Calculated properties

Task: estimate the PBE+D3(BJ) result for trigonal zinc silicon nitride (#156) (+2% biaxial strain in (0001), no Poisson relaxation).
Answer: reciprocal of the direction-averaged inverse hole effective mass 0.641 m₀, E(ε) − E(0) 10.91 meV/atom and average in-plane stress (tensile positive) 7.930 GPa

When CdSe (F-43m) is measured, the Young's modulus is 53 GPa (film, on GaSb (211)B substrate, nanoindentation). When CdSe (P63mc) is measured, the hole mass is 0.6 m_e (density-of-states) and the shear modulus is 15.3 GPa.
Task: estimate the GGA-PBEsol result for sphalerite-type cadmium selenide.
Answer: reciprocal of the direction-averaged inverse hole effective mass 0.124 m₀, shear modulus (VRH average) 15.36 GPa, Hill-averaged Young's modulus 41.94 GPa, C11 63.72 GPa and C12 46.28 GPa

Task: estimate the GGA-PBEsol result for tetragonal ordered Mg0.5Hg0.5S (#115).
Answer: reciprocal of the direction-averaged inverse hole effective mass 0.336 m₀, shear modulus (VRH average) 16.44 GPa, Hill-averaged Young's modulus 45.08 GPa, C11 89.48 GPa and C12 38.75 GPa

Task: estimate the r2SCAN meta-GGA result for tetragonal AlBP2 (#115) (in the GaBP2 lattice).
Answer: reciprocal of the direction-averaged inverse hole effective mass 0.320 m₀

Q: What does r2SCAN meta-GGA give for tetragonal Rb3TaO8 (#121) (remark: doubtful)?
A: The reciprocal of the direction-averaged inverse hole effective mass is 4.446 m₀.

Task: estimate the WC result for 2H-CuGaO2 (P63/mmc) (remark: doubtful).
Answer: reciprocal of the direction-averaged inverse hole effective mass 3.461 m₀

Task: estimate the GGA-PBEsol result for tetragonal ordered CdS0.5Se0.5 (#115) (uniaxial [001] strain of +2%, laterally clamped).
Answer: reciprocal of the direction-averaged inverse hole effective mass 0.188 m₀, E(ε) − E(0) 1.786 meV/atom and uniaxial stress (tension positive) 1.353 GPa

Q: What does DFT-LDA give for half-Heusler LuPdSb (F-43m) (remark: doubtful: the gap is so narrow that the bands may be inverted)?
A: The reciprocal of the direction-averaged inverse hole effective mass is 0.169 m₀.

Experiment gives GaP (F-43m) at ambient pressure a hole mass of 0.6 m_e (weighted average), a Young's modulus of 139 GPa (polycrystal, 298 K) and a C11 of 140 GPa. Experiment gives GaP (zincblende, F-43m) a C12 of 62.53 GPa (single crystal, 300 K, n-type, 1-8e16 cm-3). Experiment gives GaP (zincblende, F-43m) at ambient pressure a shear modulus of 58 GPa (isotropic polycrystal average).
Task: estimate the GGA-PBEsol result for gallium phosphide (at 1.5 GPa).
Answer: reciprocal of the direction-averaged inverse hole effective mass 0.212 m₀, shear modulus (VRH average) 53.69 GPa, Hill-averaged Young's modulus 134.7 GPa, C11 141.1 GPa and C12 66.76 GPa

Q: What does GGA-PBEsol give for rhombohedral ordered In0.5Sc0.5N (#160)?
A: The reciprocal of the direction-averaged inverse hole effective mass is 0.930 m₀, the shear modulus (VRH average) is 45.89 GPa, the Hill-averaged Young's modulus is 124.3 GPa, the C11 is 230.7 GPa and the C12 is 114.2 GPa.

Q: What does GGA-PBEsol give for InAlO3 (R3m) (-1.2% biaxial strain in the (0001) plane) (remark: doubtful)?
A: The reciprocal of the direction-averaged inverse hole effective mass is 1.449 m₀.

Task: estimate the r2SCAN meta-GGA result for rhombohedral thallium bismuth sulfide (#166).
Answer: reciprocal of the direction-averaged inverse hole effective mass 0.241 m₀

Task: estimate the GGA-PBEsol result for hexagonal lanthanum oxide (#164) (uniaxial [0001] strain of -3.6%, laterally clamped) (remark: doubtful).
Answer: reciprocal of the direction-averaged inverse hole effective mass 1.674 m₀

Q: What does DFT-LDA give for cubic CsK2P (#225) (remark: doubtful)?
A: The reciprocal of the direction-averaged inverse hole effective mass is 0.822 m₀.

Experiment gives CdTe (F-43m) a hole mass of 0.66 m_e (zincblende, 77 K).
Task: estimate the DFT-LDA result for cadmium telluride.
Answer: reciprocal of the direction-averaged inverse hole effective mass 0.123 m₀

When C (diamond, Fd-3m) is measured, the hole mass is 1.1 m_e (single crystal, 1e+16 carriers per cm³, 300 K, type IIb, p-type, optical).
Q: What does GGA-PBE give for diamond (carbon) (+1.6% strain applied along the [001] axis)?
A: The reciprocal of the direction-averaged inverse hole effective mass is 0.342 m₀.